DFT results

[PBE+D3(BJ)] ordered Zn₀.₅Hg₀.₅I₂ (space group P4̄m2), -1.2% isotropic strain within the (001) plane (remark: without LO-TO splitting): top zone-centre optical mode = 201 cm^-1
[DFT-LDA] Hf₂Ag (space group Cmcm) (remark: doubtful: it includes the strain energy of another functional's geometry): energy per atom referenced to the I4/mmm atomic arrangement = 164.2 meV per atom
[GGA-PBEsol] Rb2K3Cl5 (space group C2/m), -1.2% biaxial strain in the (010) plane: mean atomic volume = 26.9 Å^3/atom
[PET-OMAD-S (machine-learned potential)] InSb (space group Immm), -1.5% biaxial strain in the (100) plane: energy difference ΔE with respect to the unstrained lattice = 3.481 meV per atom, ⟨σ∥⟩ (tension positive) = -1.416 GPa
[GGA-PBE] Mn₂Ir₄HgGe (space group R3̄m), +1.5% isotropic strain within the (0001) plane: density of states N(E) averaged over approximately EF ± 0.2 eV = 0.613 states/eV per atom, near-EF spin polarization = 86.13 %, largest atomic spin magnetic moment = 3.459 Bohr magnetons, energy difference ΔE with respect to the unstrained lattice = 7.551 meV per atom, ⟨σ∥⟩ (tension positive) = 5.277 GPa
[r2SCAN+rVV10] Pb6S3SeTe2 (space group C2/m) (remark: doubtful: it includes the strain energy of another functional's geometry): enthalpy of formation = -0.63 eV atom⁻¹
[GGA-PBE] AgCu₃OS (space group R3m): electron band mass = 0.71 m_e
[r2SCAN+D3(BJ)] β-InSe: calculated bandgap energy = 0.78 eV; vs lab value: band gap 1.27 eV (300 K, optical absorption)
[GGA-PBE] ordered W₀.₅Mo₀.₅ (space group Cmmm): longest Mo–neighbour distance in the first coordination sphere = 2.749 angstrom
[HSE06@PBE] ordered MoSe₀.₅Te₁.₅ (space group P3m1), [0001] axis strained by +2%, remaining dimensions unchanged: calculated minimum direct energy gap = 1.242 eV
[GGA-PBE] HfZrSi2Se8 (space group I-4m2): enthalpy of formation = -0.71 eV atom⁻¹
[MACE-MPA-0 (machine-learned potential)] MnPtTe₂ (space group P3̄m1): enthalpy of formation = -0.19 eV atom⁻¹
[GGA-PBEsol] alpha-Zn₃P₂, -1% isotropic strain within the (001) plane: calculated minimum direct energy gap = 0.232 eV; vs lab value: unstrained Zn3P2 (tetragonal, P42/nmc): band gap 1.5 eV (direct)
[GGA-PBEsol] LaCu₃Pt₂ (space group P6/mmm): calculated bandgap energy = 0.00 eV
[PET-OMAD-S (machine-learned potential)] ordered Mg₀.₅Zn₀.₅Se (space group R3m), under an applied pressure of 1.5 GPa: mean atomic volume = 23.6 Å^3/atom
[GGA-PBEsol] MoC (space group F4̄3m), constrained to the TaC lattice (remark: without LO-TO splitting): top zone-centre optical mode = 481 cm^-1